Calculated properties

Task: estimate the HSE06+D3 result for Bi3SbTe6 (C2/m).
Answer: theoretical band gap 0.51 eV

Q: What does r2SCAN meta-GGA give for the (110) facet of CdY$_2$S$_4$ (I$\bar{4}$m2)?
A: The surface energy is 0.76 J/m².

Q: What does r2SCAN+rVV10 give for Cu2SnTaTe5 (P2/c)?
A: The volume is 28.7 Å³ per atom.

Q: What does r2SCAN meta-GGA give for MnTa$_7$Ti$_4$ (P4/mmm)?
A: The volume is 17.4 Å³ per atom.

Q: What does r2SCAN+U give for TiMgO$_2$ (C2)?
A: The magnetic moment is 0.00 μB per atom.

Task: estimate the r2SCAN meta-GGA result for W$_2$N$_3$ (P6$_3$/mmc).
Answer: volume 11.5 Å³ per atom

Q: What does HSE06 hybrid DFT give for Li$_2$TaO$_4$H (I$\bar{4}$)?
A: The theoretical least direct gap is 6.02 eV and the theoretical band gap with spin-orbit coupling is 6.00 eV.

Task: estimate the the RPA on formation and cohesion (on r2SCAN's orbitals) result for NbTe$_2$ (P6$_3$/mmc).
Answer: formation energy by the RPA -0.52 eV per atom and cohesive energy by the RPA 4.32 eV per atom

In the lab, AlCo4Y (alloy, P6/mmm) shows a saturation moment per atom of 0.7 μB (4 K, magnetisation to 9 T).
Q: What does r2SCAN meta-GGA give for AlCo$_4$Y (Cccm)?
A: The magnetic moment is 1.05 μB per atom.

Task: estimate the r2SCAN meta-GGA result for RuSnBaO$_5$ (R3m) (remark: the magnetic order is undecided).
Answer: largest atomic moment 1.40 μB and size of the spin polarisation at Fermi level 65 %

Task: estimate the HSE06 hybrid DFT result for K2SnO3 (Pnma).
Answer: formation energy -1.61 eV per atom

Q: What does r2SCAN meta-GGA give for Y2Si (Pnma) (no spin)?
A: The volume is 25.3 Å³ per atom.

Q: What does r2SCAN meta-GGA give for Ni$_4$NaO$_8$ (C2/m)?
A: The shear modulus is 66 GPa and the Young's modulus is 172 GPa.

Q: What does r2SCAN meta-GGA give for MoTa$_2$N (P4/nmm)?
A: The density is 14.31 g/cm³, the energy above competing phases is 124 meV/atom, the cohesive energy is 7.25 eV/atom and the states at Fermi level is 0.59 per eV per atom.

Task: estimate the r2SCAN meta-GGA result for GaCo$_8$Mn$_8$Ti$_{15}$ (R3m).
Answer: density 6.74 g/cm³, energy above competing phases 49 meV/atom, cohesive energy 4.54 eV/atom and states at Fermi level 0.38 per eV per atom

Q: What does r2SCAN meta-GGA give for CuZrO3 (P-1)?
A: The formation energy is -2.40 eV per atom.